DFT results

Calculations on Ta2WPtSi4 (tantalum tungsten platinum silicide) (#6) (+0.75% uniaxial strain along [010]) with PET-OMAD-S (machine-learned potential) yield a volume of 15 Å³ per atom.

With PBE+U, we obtain for Gd3Pt5Pd2As4 (gadolinium platinum palladium arsenide) (#12) a volume of 19 Å³ per atom.

Calculations on Tl3AsSe3 (R3m) with r2SCAN yield a formation energy of -0.4 eV per atom.

With PBEsol, we obtain for Cd2PCl (R3m) (+2.4% biaxial strain in the (0001) plane, other dimensions held) an energy relative to the unstrained cell of 9.904 meV/atom and a mean in-plane stress, positive in tension of 2.552 GPa.

Calculations on La2YAlO6 (lanthanum yttrium aluminum oxide) (#123) with PBE yield a theoretical band gap of 1.9 eV.

Calculations on 4H-SiC (+1.2% biaxial strain in the (0001) plane) with PBE yield a lowest optical phonon at the zone centre (negative if imaginary) of 190.6 cm⁻¹ and a mean electronic relative permittivity of 7.158. Experiment gives unstrained SiC (4H, P63mc) an electronic permittivity of 6.78 (along c).

With PBEsol, we obtain for GaAlN2 (gallium aluminum nitride) (#187) a volume of 10 Å³ per atom.

Calculations on InAg3O2 (indium silver oxide) (#51) with MACE-MPA-0 (machine-learned potential) yield a formation energy of -0.3 eV per atom.

With r2SCAN, we obtain for sperrylite (PtAs2) a Poisson's ratio (Hill average) of 0.231, a longitudinal speed of sound in a polycrystal of 5.178 km/s, a transverse speed of sound in a polycrystal of 3.062 km/s and an elastic Debye temperature of 384.8 K. Experimentally, it has a Debye temperature of 325 K (approximate).

With r2SCAN, we obtain for Cs2PbZnBr6 (cesium lead zinc bromide) (#25) (at 2 GPa) a volume of 34 Å³ per atom.

Calculations on LiCNi3 (#221) with PET-OMat-S (machine-learned potential) yield a formation energy of -0.1 eV per atom.

Calculations on Cs2Al2SO3 (R-3m) (+0.75% biaxial strain in the (0001) plane) with LDA yield an electron effective mass of 0.33 electron masses.

With PBEsol, we obtain for MgZnSe2 (magnesium zinc selenide) (#160) (at 0.5 GPa) a volume of 24 Å³ per atom.

With PBE, we obtain for Nb6Fe7 μ phase (+2% biaxial strain in the (0001) plane, other dimensions held) a density of states within about 0.4 eV of the Fermi level of 1.210 states/eV per atom, a spin polarisation near the Fermi level of -6.59 %, a largest spin moment on one atom of 1.756 μB and a mean in-plane stress, positive in tension of 8.192 GPa.

Calculations on H-phase Ti2CS with PBE yield a density of states within about 0.2 eV of the Fermi level of 0.269 states/eV per atom.

Calculations on GaAl2N3 (gallium aluminum nitride) (#8) (Cm order with 44% unlike pairs) with r2SCAN yield a theoretical smallest direct gap of 3.888 eV. Experiment gives GaAl2N3 (alloy, P63mc) a band gap of 4.87 eV (film, optical transmittance and reflectance).

Calculations on a nanosheet of As2S3 (+2% uniaxial strain in its plane, at right angles to a shortest lattice vector) with PET-MAD-S 1.6 (machine-learned potential) (remark: doubtful: it relaxed to a cell whose proportions differ from the given one's by over 8%) yield an energy relative to the unstrained cell of 1.471 meV/atom and a uniaxial stress, positive in tension of 0.454 N/m.

With SevenNet-l3i5 (machine-learned potential), we obtain for RbCd2BO3F2 (R32) a volume of 22 Å³ per atom.

Calculations on AgH4InO4 (#10) with SevenNet-l3i5+D3(BJ) (machine-learned potential) yield a formation energy of -1.0 eV per atom.

Calculations on HfSi4C5 (#156) with PBEsol yield a volume of 11 Å³ per atom.

With PBEsol, we obtain for Li2HOCl (Pnma) (-1.2% biaxial strain in the (001) plane) an energy relative to the unstrained cell of 0.637 meV/atom and a mean in-plane stress, positive in tension of -0.409 GPa.

Calculations on CsCl-type RuSi (-3% uniaxial strain along [001]) with RPBE yield a volume of 13 Å³ per atom.

With PET-MAD-S 1.6 (machine-learned potential), we obtain for GeSn4S2Te3 (I4mm) a volume of 29 Å³ per atom.

Calculations on TiTaSi4 (titanium tantalum silicide) (#38) (-0.5% uniaxial strain along [010]) with MACE-MPA-0 (machine-learned potential) yield an energy relative to the unstrained cell of 0.277 meV/atom and a uniaxial stress, positive in tension of -1.240 GPa.

Calculations on Li2BiNbO6 (lithium bismuth niobium oxide) (#146) with HSE06@PBE yield a theoretical smallest direct gap of 3.020 eV.

Calculations on Ge3N4 (#159) (+2% biaxial strain in the (10-10) plane) with PBEsol yield a lattice constant c of 6.071 Å, a density of 5.085 g/cm³, a mean distance to the nearest neighbour of 1.848 Å, a shortest distance from N to its first shell of neighbours of 1.837 Å, a longest distance from N to its first shell of neighbours of 1.872 Å and a strain normal to the (10-10) plane of -1.489 %. When unstrained Ge3N4 (P31c) is measured, a = 8.202, c = 5.941 Å (powder). When unstrained Ge3N4 (α, P31c) is measured, the density is 5.25 g/cm³.

Calculations on InPbSi (indium lead silicide) (#194) with PBE yield a theoretical band gap of 0.0 eV.

Calculations on Zn5STe4 (#160) (+2.4% biaxial strain in the (0001) plane) with vdW-DF-C09 yield an electron effective mass of 0.12 electron masses.

Calculations on FeSe (iron selenide) (#129) (+1.5% uniaxial strain along [110]) with rev-vdW-DF2 (remark: doubtful; without LO-TO splitting) yield a highest zone-center phonon of 334 cm⁻¹.

With PBEsol, we obtain for CrHf4NbN6 (chromium hafnium niobium nitride) (#164) a density of states within about 0.4 eV of the Fermi level of 0.324 states/eV per atom, a spin polarisation near the Fermi level of -8.04 % and a largest spin moment on one atom of 1.836 μB.

Calculations on Ti4IrPd3 (P4/mmm) with MACE-MPA-0 (machine-learned potential) yield an elastic constant C11 of 187.2 GPa, an elastic constant C12 of 200.9 GPa, an elastic constant C13 of 114.8 GPa, an elastic constant C33 of 247.9 GPa and an elastic constant C44 of 43.76 GPa.

With LDA, we obtain for Ba2ZnSeO6 (#225) a formation energy of -2.1 eV per atom.